At the r²SCAN level, NdHfIr [P4/nmm, #129] shows a bulk modulus of 107 GPa. At the RPBE level, the (11-3) surface of ZrNi3Si2 [C2/m] shows a hydrogen adsorption energy calculated with the RPBE functional of -0.62 eV, a *OH adsorption energy ΔE from RPBE of -0.88 eV and a H adsorption energy minus OH adsorption energy (RPBE) of 0.26 eV. At the r2SCAN+U level, Mg$_{3}$InV$_{16}$O$_{36}$ [I4, #79] shows a mean atomic volume of 11.6 A^3/atom. At the r²SCAN level, a (001)-oriented Mn$_{2}$ScO$_{4}$ surface [Imma, #74] (remark: may be polar) shows a surface energy per unit area of 0.97 J m⁻². At the r²SCAN level, a (100)-oriented Ba$_{2}$Ag$_{2}$Sn surface [Immm, #71] (slab: large) shows an energy of adsorption of H$_{2}$O (r²SCAN meta-GGA) of -0.80 eV, an energy of adsorption of NH$_{3}$ (r²SCAN meta-GGA) of -0.60 eV and a H$_{2}$O adsorption energy minus NH$_{3}$ adsorption energy with the r2SCAN meta-GGA functional of -0.203 eV. At the r²SCAN level, a (111)-oriented MgHf$_{2}$Pt$_{2}$ surface [P4/mbm, #127] shows an E$_{vac}$ − E$_{F}$ of 3.95 eV. According to r2SCAN+rVV10, the (11-2) surface of NaAl(AsO4)F [C2/c] has a surface energy per unit area of 1.14 J m⁻². At the r²SCAN level, Hf$_{2}$Ti$_{3}$Si$_{4}$ [P2$_{1}$/c, #14] shows a rigidity modulus of 110 GPa and a Young modulus of 268 GPa. According to r²SCAN, In$_{32}$IrS$_{31}$ [Cm, #8] has a rigidity modulus of 19 GPa and a Young modulus of 47 GPa. At the r2SCAN+U level, alpha-cobalt pyrophosphate [P2$_{1}$/c, #14] shows a mean atomic volume of 11.1 A^3/atom. Experiment gives Co2P2O7 (C2/m) a volume of 11.36 Å³/atom (298 K, diffraction). At the BEEF-vdW level, HfPd$_{6}$Sn [P4/mmm, #123] shows a formation energy from the elements of -0.67 eV/atom. According to r²SCAN, Li$_{3}$CuMg$_{8}$In$_{4}$S$_{16}$ [Cm, #8] has a rigidity modulus of 20 GPa and a Young modulus of 54 GPa. According to r²SCAN, a (310)-oriented CaAl$_{12}$ surface [I4/mmm, #139] has a surface energy per unit area of 0.93 J m⁻². According to a hydrogen-like model (on r2SCAN's band mass), B$_\text{Si}$ in 2H-silicon carbide [P6$_{3}$mc, #186] (remark: a hydrogen-like estimate) has a distance of the deepest charge transition level from the closer band edge of 0.16 eV and a B acceptor level above the valence band maximum of 0.16 eV. At the r2SCAN+rVV10 level, (NO$_{2}$)$_{8}$Tc(AsF$_{6}$)$_{7}$F$_{6}$ [P1, #1] shows a mean atomic volume of 12.0 A^3/atom. At the r2SCAN+rVV10 level, chalcopyrite InGaAs$_{2}$ shows a ρ of 5.52 g/cc, a decomposition energy (negative if stable) of 8 meV/atom and an energy of cohesion of 3.34 eV/atom.